crystal  space group  system  experiment  method  remark  result
Bi4GeTe7  P-3m1  -  formation enthalpy = -191 kJ/mol (quantitative DTA)  HSEsol  -  E_form -0.21 eV per atom
rocksalt rubidium bromide  -  lattice parameters and atomic positions from r2SCAN+rVV10  electronic permittivity = 2.33  r2SCAN  -  electronic dielectric constant 2.45
ilmenite NiTiO3  R-3  -  saturation moment per atom = 0.446 μB (in a saturating field, 1.5 K, pulsed-field magnetisation)  optB86b-vdW  in its own antiferromagnetic order  magnetic moment 0.00 Bohr magnetons per atom
BaNd2O5Zn  I4/mcm  -  static permittivity = 22.6 (ceramic, microwave frequency)  HSE06  -  static dielectric constant κ 26.3
CeSn3  Pm-3m  -  -  r2SCAN  -  magnetic moment 0.26 Bohr magnetons per atom
high-temperature Ge3Ru2  -  -  volume = 14.76 Å³/atom (diffraction)  optB86b-vdW  -  V/N 15.4 Å3/atom
orthorhombic zinc monoantimonide  -  -  -  r2SCAN  -  theoretical smallest direct gap 0.65 eV
beryllium  P63/mmc  -  a = 2.27, c = 3.59 Å (hcp, 298 K)  PBE  -  lattice constant a 2.262 angstrom; lattice constant c 3.569 angstrom
CrP4  C2/c  -  -  LDA  -  speed of sound for longitudinal waves 8.49 km s⁻¹; shear-wave speed 5.25 km s⁻¹; Debye temperature 701 K
AsSe2Tl  P21/c  -  -  revPBE  it relaxed far from the starting structure  E_form -0.24 eV per atom
calcium titanium silicate  C2/c  at the r2SCAN geometry  volume = 11.43 Å³/atom (diffraction)  AFQMC  in a supercell of 16 atoms, carried to the infinite crystal by the RPA  V/N 11.4 Å3/atom
Pd3Si  Pnma  -  -  r2SCAN0  -  V/N 14.3 Å3/atom